Calculated properties

SnGd2 (P63/mmc), (10-12)-oriented surface / r2SCAN meta-GGA / surface energy 1.0 J/m²
B1 zirconium carbide / r2SCAN meta-GGA / net moment 0.0 μB per atom
Co3O2(BO3) (Pbam) / r2SCAN+U / largest atomic moment 2.57 μB / magnetisation 0.42 T / lead of parallel spins over the best other order -18 meV per magnetic atom [experiment: ordered moment 3.8 μB (for Co, the largest of four cobalt sites, at a low temperature, by neutron diffraction)]
ZnMgTe2 (P-4m2), Na-on-Mg substitution (Na_Mg) / r2SCAN+rVV10, against HSE06's band edges / defect's acceptor level, above the valence-band top 0.49 eV / defect's deepest level, from the nearer band edge 0.49 eV